Calculated properties

[r2SCAN+rVV10] zinc-blende FLi: formation energy from the elements = -3.15 eV/atom [experiment: FLi (rock-salt, Fm-3m): formation enthalpy -3.172 eV/atom]
[r2SCAN+rVV10] CsTe2Tl (I-4m2, no. 119): volume per atom = 40.7 Å³/atom
[DFT (PBEsol)] AcBaTe2 (P63/mmc, no. 194), wavelength: 633, thickness: 200: lowest plasma energy Ep over electric-field directions = 3.07 eV, optical reflectance for 633 nm light = 13 %, Q_LSP (−ε′/ε″) at 633 nm = 0.00, lightness L* = 50, red–green coordinate a* = -3, b* = -16
[HSE06 hybrid DFT] α-O3U (P-3m1, no. 164): computed energy gap = 3.02 eV [experiment: O3U (P-3m1): band gap 2.26 eV (film, UV-vis spectroscopy)]